Q: What does DFT (PBE) give for Ag2Ni3P in R-3m?
A: The formation energy is -0.1 eV/atom.

In the lab, Pt2Si (I4/mmm) shows a density of 16.268 g/cm³ (X-ray).
Q: What does DFT (PBE) give for diplatinum silicide (Pt2Si) in P63/mmc, no. 194?
A: The cell parameter a is 4.079 Å, the c-axis lattice parameter is 6.327 Å, the crystal density is 15.24 g/cm3, the average nearest-neighbor distance is 2.516 Å, the d_min(Si–first shell) is 2.355 Å and the maximum first-shell bond length around silicon is 2.355 Å.

In experiments on TiPd (Pm-3m), the volume is 16.08 Å³/atom (diffraction).
Q: What does DFT (PBE) give for B2 TiPd?
A: The cell volume per atom is 16 Å^3/atom.

Experimentally, ZrH2 (I4/mmm) at ambient pressure has a density of 5.61 g/cm³ (298 K). Experimentally, ZrH2 (tetragonal, I4/mmm) at ambient pressure has a = 3.519 Å (298 K, body-centred tetragonal cell).
Q: What does DFT (PBEsol) give for epsilon-zirconium(II) hydride in I4/mmm, no. 139 (under 8 GPa pressure)?
A: The cell parameter a is 3.483 Å, the c-axis lattice parameter is 4.189 Å, the crystal density is 6.096 g/cm3, the average nearest-neighbor distance is 2.032 Å, the d_min(Zr–first shell) is 2.032 Å and the maximum first-shell bond length around zirconium is 2.032 Å.

Q: What does DFT (PBE) give for TaNb2N3 (tantalum niobium nitride) in Immm, no. 71?
A: The average DOS within approximately ±0.2 eV of the Fermi level is 0.461 states/eV per atom.

Task: estimate the HSE06@PBE result for NaLi3H4 (sodium lithium hydride) in Pmmm, no. 47 (+0.75% equibiaxial strain in (100)).
Answer: calculated direct band gap 4.512 eV

In experiments on MoSSe (P3m1), the optical gap is 1.78 eV (film, 1 layer, 0 K, photoluminescence of the neutral exciton).
Task: estimate the GLLB-SC result for MoSSe in P-6m2 (+3% biaxial strain in the (0001) plane).
Answer: calculated band gap 0.2 eV

Task: estimate the SevenNet-0+D3(BJ) (machine-learned potential) result for Zr2SiGeO8 in Imm2, no. 44.
Answer: cell volume per atom 11 Å^3/atom

Task: estimate the PET-OMat-S (machine-learned potential) result for CoVSi2 (cobalt vanadium silicide) in P4/mmm, no. 123.
Answer: polycrystalline shear modulus in the Voigt-Reuss-Hill approximation 37.17 GPa, VRH-averaged elastic modulus E 104.4 GPa, isotropic Poisson ratio (VRH) 0.404, speed of sound (longitudinal, polycrystalline) 6.294 km/s, polycrystalline transverse sound velocity 2.525 km/s and θD from the mean sound velocity 373.8 K

Q: What does PBEsol+SOC give for a nanosheet of bismuth tellurium iodide (BiTeI) (-1% in-plane biaxial strain)?
A: The calculated direct band gap is 1.074 eV.

Task: estimate the MACE-MPA-0+D3(BJ) (machine-learned potential) result for Zn6S3SeTe2 in P3m1, no. 156 (-0.8% equibiaxial strain in (0001)).
Answer: cell volume per atom 23 Å^3/atom

Task: estimate the DFT (PBE) result for MgZn2O3 (magnesium zinc oxide) in Cm, no. 8 (-2% equibiaxial strain in (001)).
Answer: maximum first-shell bond length around magnesium 1.990 Å and out-of-plane strain normal to (001) 1.877 %

Task: estimate the DFT (r2SCAN) result for the In-Ga compound In3Ga in Cmmm, no. 65 (-4.5% equibiaxial strain in (100)).
Answer: cell parameter a 6.884 Å, b 9.160 Å, c-axis lattice parameter 3.077 Å, crystal density 7.090 g/cm3, average nearest-neighbor distance 3.077 Å and d_min(In–first shell) 3.077 Å

Task: estimate the DFT (PBE) result for Ca2ZrSnO6 in P4/mmm (at 10 GPa).
Answer: (V − V0)/V0 -5.591 %

Experimentally, Ni2GeO4 (Fd-3m) has an ordered moment of 2.2 μB (spinel, for Ni, neutron diffraction).
Q: What does DFT (PBEsol) give for spinel nickel orthogermanate?
A: The harmonic mean of the directional hole effective masses is 1.623 m0 and the largest local magnetic moment (spin contribution) is 1.538 μB.

Q: What does PET-OMat-S (machine-learned potential) give for SnGeSe2 in Pm, no. 6 (remark: without LO-TO splitting)?
A: The maximum zone-center phonon frequency (no LO-TO splitting) is 158 cm⁻¹.